DFT results

ωB97M-V//r2SCAN+rVV10 predicts that the reaction H* + H* → H2(g) (recombinative desorption) at two bonded surface atoms (Ga-H and As-H) on otherwise uncovered (110) surface of GaAs (lateral cell area of 1.35 nm²) (remark: r2SCAN+rVV10 missed its lab check on barriers; a higher saddle may lie on the way) has an energy barrier of 1.64 eV and a reverse activation energy from the adsorbed products of 1.52 eV. r²SCAN gives a Ga atom (bonded to 5 O; to 4 O without the defect; 3.40 Å from the defect) at interstitial H (charge -1; as H on metal; nearest metals Ga at 1.6 Å, Ga at 2.5 Å, In at 2.7 Å, Ga at 2.9 Å and Ga at 3.4 Å) in amorphous phase of In-Ga-Zn-O with 1:4:1 cation stoichiometry (remark: such values missed their lab check; a learned potential made the glass; usually not the lowest form at this charge) a ⁷¹Ga quadrupole coupling constant (C_Q) of 12.2 MHz and a ηQ of 0.75. RPBE//r2SCAN+rVV10 gives the reaction In(CH3)3(g) + NH2* → NH(In(CH3)2)* + CH4(g) (exchange with a surface group; the two bonds swap partners) at a surface In atom on otherwise H-covered InN(0001) (H on three top atoms in four, a neighbouring In bears H, 1.30 nm² cell) (remark: not checked against measurements; a lower path may exist; the surface rearranged as it relaxed) a transition-state energy relative to the adsorbed state of 1.15 eV, an ETS relative to separated reactants of 1.46 eV, a reverse activation energy from the adsorbed products of 1.92 eV and an Ea,overall incl. desorption (largest energy increase from any state to a later one) of 1.46 eV. ωB97M-V//PBE0-D3(BJ) gives the gas-phase reaction Ta(NMe2)5 + H2 → TaH(NMe2)4 + HNMe2 (remark: not checked against measurements) a molar enthalpy of reaction, Δ_rH_m, at 298 K of 53.8 kJ mol⁻¹, a Gibbs free energy change of the reaction at 298 K and 1 bar of 31 kJ mol⁻¹, a Gibbs free energy change of the reaction at 500 K and 1 bar of 17 kJ mol⁻¹ and a Gibbs free energy change of the reaction at 700 K and 1 bar of 5 kJ mol⁻¹. r2SCAN+rVV10//rev-vdW-DF2 predicts that atomic H adsorbed on Rh(111) precovered with 4.0 C per nm² (1.01 nm² cell) (remark: the same calculation in rev-vdW-DF2 missed its lab check on clean surfaces; the slab's lower magnetic state isn't used) has a formation energy E_f with respect to gaseous H2 of -0.52 eV and a change in E_ads with respect to the pristine surface (positive = less strongly bound) of 0.12 eV. RPBE//rev-vdW-DF2 gives the decomposition of surface-bound RuOF2 to surface-bound RuOF and fluorine adatom on Ru(0001) (remark: this method puts whole depositions too far uphill) a reaction energy with each species adsorbed separately of -0.27 eV. RPBE predicts that LiTaO3 (R3c) (LiNbO3-type structure) has a unit-cell parameter a of 5.247 angstrom and a lattice constant c of 14.043 angstrom. Measurements on it find a = 5.154, c = 13.776 Å (ferroelectric rhombohedral R3c, 300 K, hexagonal setting, neutron powder diffraction). PBE0-D3(BJ) gives the gas-phase reaction SiEt(NMe2)3 → SiH(NMe2)3 + C2H4 (remark: not checked against measurements) a ΔH‡ (298 K), one step of 351.8 kJ mol⁻¹ and a Δ‡S (one step, 298 K, 1 bar) of -29 J/(mol K).